Calculated properties

- Au2WS4 [I-42m]: rVV10 mean electron effective mass 0.44 electron masses
- RbKNaSb [F-43m]: SCAN+rVV10 volume 34 Å³ per atom
- NaCa4B3N6 [Im-3m]: DFT-HSE06 calculated band gap 3.1 eV
- SnCl3Br [Pmn21]: r2SCAN+D3(BJ) lowest optical phonon at the zone centre (negative if imaginary) 26.11 cm⁻¹
- Sc2Cu3Ga [R-3m]: DFT (LDA) density of states within about 0.2 eV of the Fermi level 0.725 states/eV per atom
- karrooite (MgTi2O5) [Cmcm]: r2SCAN+D3(BJ)-ATM formation energy -3.3 eV per atom [lab value: formation enthalpy -2509 kJ/mol (298 K, NIST-JANAF thermochemical tables)]
- Zr2Mo2CN [P2/m]: r2SCAN+D3(BJ) (remark: without LO-TO splitting) highest zone-center phonon frequency 669 cm⁻¹
- ZrCuSn [P63mc]: DFT (LDA) (remark: doubtful: it includes the strain energy of another functional's geometry) formation energy -0.5 eV per atom
- chalcopyrite MgSiAs2 [I-42d], at 1 GPa: r2SCAN+D3(BJ)-ATM volume 23 Å³ per atom
- ordered MgTe0.75Se0.25 [P63mc]: PET-OMat-S (machine-learned potential) formation energy -1.0 eV per atom
- Cd3HgS3Se [P3m1]: DFT-r2SCAN formation energy -0.7 eV per atom
- Li3Tl2Br5 [C2/m], +1% biaxial strain in the (001) plane, other dimensions held: DFT-r2SCAN static dielectric constant 17
- Cr2B [I4/mcm]: RPA@r2SCAN formation energy -0.4 eV per atom
- SiC2N4 [Pn-3m], at 1 GPa: DFT (LDA) mean electronic relative permittivity 2.616, long-wavelength refractive index (mean over directions) 1.617, birefringence (extraordinary less ordinary index) 0.000
- YMoN3 [Ama2]: M06-2X calculated band gap 4.8 eV
- AlSBr [C2/m]: DD-PBE0 calculated smallest direct gap 5.516 eV